Formula & Space group & System & Method & Remark & Result & experimental value \\
\hline
Ta3NbW2Pt2 & Pmm2 & - & optB88-vdW & doubtful: it includes the strain energy of another functional's geometry & heat of formation -0.30 eV/atom & - \\
MoSeTe & P-3m1, No. 164 & - & r2SCAN+D3(BJ) & - & heat of formation -0.50 eV/atom & - \\
yttrium nickel zinc oxide (Y$_2$NiZnO$_6$) & R-3, No. 148 & - & DFT-PBEsol & doubtful & directionally averaged hole effective mass (harmonic mean) 2.667 m_e & - \\
C2H8INOGe & P-1 & at 4.5 GPa & r2SCAN+D3(BJ) & - & average volume per atom 9.8 Å^3/atom & - \\
anti-CdCl2-type dicesium oxide & - & - & HSE06@PBE & - & calculated minimum direct band gap 2.883 eV & smallest direct gap = 2.2 eV (powder, 4.2 K, optical absorption) \\
intermetallic V$_2$NbIr$_3$ & P4/mmm, No. 123 & - & TM & - & heat of formation -0.51 eV/atom & - \\
Ti$_3$Co$_3$GeSi$_2$ & P-6, No. 174 & - & LDA (VWN) & - & DOS near E$_F$ (about ±0.2 eV) 0.784 states/eV per atom & - \\
ordered MgGe$_{0.5}$Si$_{0.5}$N$_2$ & I-42m, No. 121 & - & DFT-PBEsol & - & electron band mass 0.29 m_e & - \\
magnesium cadmium tin selenide (MgCd$_2$Sn$_2$Se$_5$) & R-3m, No. 166 & - & mBEEF & - & calculated minimum direct band gap 0.686 eV & - \\
hafnium tungsten oxide (HfWO$_5$) & Pm, No. 6 & (001)-plane biaxial strain: +1% & HSE06@PBE & - & calculated minimum direct band gap 3.328 eV & - \\
NiB$_2$SiO$_6$ & R-3, No. 148 & - & DFT-r2SCAN & - & average volume per atom 8.0 Å^3/atom & - \\
lanthanum yttriate & R-3, No. 148 & - & DFT-r2SCAN & - & directionally averaged hole effective mass (harmonic mean) 1.510 m_e & - \\
K2LiScBr6 & P4/mcc & - & M06 & - & calculated E$_{gap}$ 4.41 eV & - \\
Ac$_2$HfN$_2$Se$_2$ & I4/mmm, No. 139 & - & DFT-r2SCAN & - & heat of formation -2.12 eV/atom & - \\
intermetallic Cu$_5$AgNi$_2$ & I4/mmm, No. 139 & - & LDA (VWN) & - & calculated E$_{gap}$ 0.00 eV & - \\
praseodymium oxysulphide & P-3m1, No. 164 & (11-20)-plane biaxial strain: +1% & DFT-PBEsol & - & a 3.906 Å; lattice parameter c 6.747 Å; volumetric mass density 6.502 g/cc; average nearest-neighbor distance ⟨d$_{NN}$⟩ 2.442 Å; shortest Pr–neighbor distance in the first coordination shell 2.319 Å; d$_{max}$ from Pr to its first coordination shell 2.357 Å & unstrained Pr2O2S (hexagonal, P-3m1): a = 3.974, c = 6.825 Å, density = 6.16 g/cm³ \\
HfSTe & P2$_1$/m, No. 11 & - & DFT-r2SCAN & doubtful: it includes the strain energy of another functional's geometry & energy per atom referenced to the R-3m structure -16.01 meV atom⁻¹ & - \\
intermetallic TiTa$_2$CoAl$_8$ & Pmm2, No. 25 & - & DFT-r2SCAN & - & DOS near E$_F$ (about ±0.4 eV) 0.481 states/eV per atom & - \\
intermetallic La$_2$Ni$_2$In & P4/mbm, No. 127 & (100)-plane biaxial strain: +3.6% & MACE-MPA-0 (machine-learned potential) & - & strain energy per atom 11.19 meV atom⁻¹; avg. in-plane stress (+ = tension) 2.485 GPa & - \\
zirconium nickel germanide (ZrNi$_6$Ge$_6$) & P6/mmm, No. 191 & - & DFT-PBEsol & - & DOS near E$_F$ (about ±0.4 eV) 0.613 states/eV per atom; VRH shear modulus G 72.60 GPa; VRH Young's modulus 190.7 GPa; stiffness matrix element C11 243.8 GPa; stiffness matrix element C12 123.1 GPa; stiffness matrix element C13 109.7 GPa & - \\
NbNi2 & Fd-3m & - & WC & - & DOS near E$_F$ (about ±0.2 eV) 1.697 states/eV per atom & - \\
Al1 H1 O5 Te1 & C2/c, #15 & - & DFT-PBEsol & - & average volume per atom 11.6 Å^3/atom & - \\
TiPt$_4$S$_4$Se$_6$ & P3m1, No. 156 & - & MGGAC & doubtful: so small a gap may close between the k-points & calculated E$_{gap}$ 0.08 eV & - \\
tantalum gallium oxide (TaGa$_2$O$_4$) & Imma, No. 74 & - & DFT-r2SCAN & - & average volume per atom 14.0 Å^3/atom & - \\